Simulation summary

crystal, space group, method, V/N [Å3/atom], expt.
trigonal SrPbNdCoTi2O9, P3c1, r2SCAN+rVV10, 11.4, -
tetragonal KTe2, I4/mmm, r2SCAN+rVV10, 37.3, -
BaNi4, P-3, PBEsol, 19.1, -
rhombohedral Li2Ti5N6, R-3m, PBEsol, 9.0, -
half-Heusler MnIrSb, F-43m, r2SCAN, 19.1, -
IrSbS, Pca21, r2SCAN+rVV10, 18.5, volume = 18.23 Å³/atom (diffraction)
monoclinic CuAlTeS, Cc, r2SCAN, 22.5, -
orthorhombic SnSe, Ama2, HSE06, 27.8, SnSe (Fm-3m): volume = 27.27 Å³/atom (diffraction)
rhombohedral BaSr3In8Ge15, R3, r2SCAN, 26.7, -
tetragonal WP, I41md, r2SCAN, 14.4, WP (Pnma): volume = 14.39 Å³/atom (diffraction)
LaSm2Th4N7, P63/mmc, r2SCAN, 17.2, -
triclinic Ge4MoO11, P-1, PBEsol, 9.8, -